Calculated properties

| crystal | symmetry | case | expt. | functional | result |
|---|---|---|---|---|---|
| NaCaSb | F-43m | - | - | HSE06 | computed VBM–CBM gap 2.19 eV |
| Al2GaSbAs2 | P1 | - | - | r²SCAN | effective mass of electrons 0.11 m0 |
| Ta2MoGa | P4/mmm | - | - | SG4 | DOS near E_F (about ±0.2 eV) 0.604 states/eV per atom |
| TaNbPd2 | P4mm | on the lattice of TaVPd2 | - | r²SCAN | DOS near E_F (about ±0.2 eV) 0.607 states/eV per atom; average v_F 4.299 10⁵ m/s |
| Cs3Ta2NbO9 | Cmmm | - | - | r²SCAN | volume per atom 13.9 Å³ per atom |
| 2H-tungsten diselenide | - | -2% uniaxial strain parallel to [0001] | unstrained WSe2 (P63/mmc): smallest direct gap 1.62 eV (300 K, piezoreflectance) | TASK | computed direct band gap 1.671 eV |
| Nb10ReNi | I4/mmm | - | - | PBEsol | bulk elastic modulus 201 GPa |
| Ag2PbGeCl6 | R3 | - | - | G0W0+BSE | electron–hole binding energy of the lowest direct excitonic state 1.062 eV; spectral position of the lowest-energy bright exciton 4.525 eV; n at 589 nm including e–h interaction 1.975 |